Calculated properties

When AuSn₈Sb (#21) (-1.5% biaxial strain in the (001) plane) is calculated with PET-OMAD-S (machine-learned potential), the strain energy is 2.101 meV per atom and the mean in-plane stress σ∥ (positive = tensile) is -0.849 GPa.
We ran r2SCAN on Ti₄Fe₂O (#12) (remark: doubtful: it includes the strain energy of another functional's geometry) and found that its E_form is -0.7 eV atom⁻¹.
When CGSe (#123) is calculated with MACE-MPA-0 (machine-learned potential), the volume per atom is 19 Å³/atom. Experimentally, CuGaSe2 (I-42d) has a volume of 21.76 Å³/atom (293 K, diffraction).
When cobalt metal (#227) is calculated with LDA (remark: doubtful), the DOS near EF (about ±0.2 eV) is 1.565 states/eV per atom and the degree of spin polarisation around EF is -58.90 %.
When TiZr₂N₃ (#164) is calculated with LAK, the DOS near EF (about ±0.2 eV) is 0.346 states/eV per atom.
When CuAg₂TeS₃I (#8) is calculated with PBE, the volume per atom is 25 Å³/atom.
We ran PBEsol on Sc₂YInO₆ (#8) and found that its volume per atom is 13 Å³/atom.
When BaSrHf₂O₆ (#123) is calculated with PBEsol, the volume per atom is 14 Å³/atom.